Simulation summary

SevenNet-l3i5 (machine-learned potential) predicts that LiSn₂Si₄ (space group Amm2) (remark: doubtful: it includes the strain energy of another functional's geometry) has a ΔHf of 0.2 eV/atom.
HSE06 hybrid DFT predicts that a 2D form of TiSnS₄ (fixed ZrSnS₄ cell) has a VBM depth below vacuum of 7.2 eV.
rigid-ion Morse (force field) gives BaCa2Ti3O9 (space group Cmmm) an incompressibility of 172 GPa.
DFT (PBEsol) gives Hg2SeTe (space group P-4m2) (on the lattice of Cd2SeTe) a mean nearest-neighbour (NN) spacing of 2.690 Å and a mean bond length between the Hg site and its 4 nearest neighbours of 2.717 Å.
PET-OMAD-S (machine-learned potential) gives a 2D form of NbWS₂Te₂ a ΔHf of -0.6 eV/atom.
HSE06@PBE gives ordered Sn₀.₂₅Ge₀.₂₅Si₀.₅O₂ (space group Imm2) (under 10 GPa pressure) a calculated minimum vertical band gap of 4.955 eV.
DFT (PBE) predicts that ordered Hf₀.₅Ti₀.₅N (space group C2) (remark: doubtful: it includes the strain energy of another functional's geometry) has a ΔHf of -1.7 eV/atom.
MACE-MPA-0 (machine-learned potential) gives BiSbO₂S₂ (space group Cmmm) a Voigt–Reuss–Hill shear modulus of 30.26 GPa and a Young's modulus (Voigt–Reuss–Hill average) of 79.55 GPa.
HSE06@PBE predicts that ordered In₀.₅Al₀.₅Sb (space group Cm) has a calculated energy gap of 1.1 eV.
MACE-MPA-0 (machine-learned potential) gives Cd3ZnS4 (space group Cm) (+1.2% uniaxial strain along [100]) a strain energy per atom of 0.578 meV/atom and a σ_uniaxial (tensile > 0) of 0.636 GPa.
DFT (PBEsol) gives 4H-silicon carbide (space group P6₃mc) (remark: without LO-TO splitting) a highest Γ-point phonon frequency of 910 cm-1. When SiC (3-layer polytype, F-43m) is measured, the highest zone-centre phonon is 795 cm⁻¹ (Raman).
DFT (PBE) predicts that TiSi₂O₆ (space group C2) has an atomic volume of 15 Å^3/atom.
DFT (PBE) predicts that MnFe₃ (space group C2/m) (remark: doubtful) has a shortest Fe nearest-neighbour distance of 2.475 Å and a longest Fe–X distance (X = first-shell neighbor) of 2.527 Å.
DFT (PBE) gives PdAg₃Au₂Sn₂ (space group Pm) (+1% biaxial strain parallel to (010)) a calculated energy gap of 0.0 eV.
r²SCAN+rVV10 gives Fe₂Co₂PdNi₃ (space group Pmm2) a total magnetic moment per atom of 1.5 μB/atom.
DFT (PBE) gives FeCo₃ (space group P6̄m2) a density of electronic states g(E) within roughly 0.2 eV on either side of the Fermi level of 0.990 states/eV per atom, a Fermi-surface average of vF of 2.686 10⁵ m/s, a spin polarisation near the Fermi level of -63.17 %, a largest local magnetic moment (spin contribution) of 2.439 μB, a Drude plasma energy ħω_p averaged over directions of 5.444 eV and an ωp (basal plane) of 5.684 eV.
r2SCAN meta-GGA predicts that YSc₂Al₂N₅ (space group R3̄m) has a calculated energy gap of 0.8 eV.
SCAN gives YPb₃ (space group Pm3̄m) (fixed CaPb₃ cell) (remark: doubtful: the k-mesh, or the interpolation on it, may be too coarse) a density of electronic states g(E) within roughly 0.2 eV on either side of the Fermi level of 0.483 states/eV per atom and a Fermi-surface average of vF of 6.649 10⁵ m/s.
PBE+U predicts that Rb₃GdCl₆ (space group Fm3̄m) has an atomic volume of 39 Å^3/atom.
DFT-LDA gives Cs₂CaH₂Cl₂ (space group P4/mmm) an atomic volume of 28 Å^3/atom.
DFT (PBE) gives AgInBr2 (space group P-3m1) (+4.5% biaxial strain in the (0001) plane, other dimensions held) a mean nearest-neighbour (NN) spacing of 3.125 Å, a shortest Br nearest-neighbour distance of 3.027 Å and a longest Br–X distance (X = first-shell neighbor) of 3.027 Å.
DFT (PBEsol) gives ScLuAl₂O₆ (space group Pmma) a directionally averaged hole effective mass (harmonic mean) of 1.222 m_e.
DFT (PBEsol) gives CaC2-type barium peroxide (+1.6% biaxial strain parallel to (100)) a minimum optical phonon frequency ω_min at the Γ point (imaginary modes negative) of 147.3 cm-1, an ε∞ (isotropic average) of 3.633 and a zero-frequency electronic refractive index (directional average) of 1.906. Experimentally, unstrained BaO2 (I4/mmm) has a refractive index of 1.775 (at 589 nm, middle principal value).
r2SCAN meta-GGA gives Pb2TiRuO6 (space group I4/m) (-0.8% uniaxial strain along [001]) a total magnetic moment per atom of 0.2 μB/atom.
HSE06@PBE gives ordered GaP₀.₇₅As₀.₂₅ (space group Cm) a calculated energy gap of 2.2 eV. In the lab, GaP0.75As0.25 (alloy, F-43m) shows a band gap of 2.12 eV (300 K, indirect, single-crystal epitaxial film, optical measurement).
LAK predicts that Mo (space group Im-3m) has a density of electronic states g(E) within roughly 0.2 eV on either side of the Fermi level of 0.533 states/eV per atom, a Fermi-surface average of vF of 8.228 10⁵ m/s, a Voigt–Reuss–Hill shear modulus of 115.7 GPa, a Young's modulus (Voigt–Reuss–Hill average) of 299.8 GPa, an elastic stiffness constant C11 of 452.2 GPa and an elastic stiffness constant C12 of 140.8 GPa. Experiment gives it a shear modulus of 117 GPa (297 K), a Young's modulus of 317 GPa (bcc, 293 K), a C11 of 460 GPa (bcc) and a C12 of 172 GPa (cubic, single crystal, 298 K, adiabatic).
MACE-MPA-0+D3(BJ) (machine-learned potential) predicts that KScSn2O6 (space group Amm2) has a ΔHf of -2.2 eV/atom.
vdW-DF-C09 predicts that strontium hexaboride (space group Pm3̄m) (-1.6% strain applied along the [110] axis) has a calculated energy gap of 0.0 eV. In the lab, unstrained SrB6 (cubic hexaboride (CaB6 type), Pm-3m) shows a band gap of 1.0 eV (20 K, ARPES).
PET-OMat-S+D3(BJ) (machine-learned potential) gives vanadium diiodide (space group P3̄m1) an incompressibility of 23 GPa. Experimentally, it has a bulk modulus of 27.4 GPa.
DFT (PBEsol) gives ruthenium tetraboride (space group Pnnm) (under 6 GPa pressure) a density of electronic states g(E) within roughly 0.2 eV on either side of the Fermi level of 0.248 states/eV per atom.
RPBE gives RhPt (space group R3̄m) an atomic volume of 15 Å^3/atom.
rev-vdW-DF2 gives HfGe₄SiN₈ (space group C2/m) a ΔHf of -0.5 eV/atom.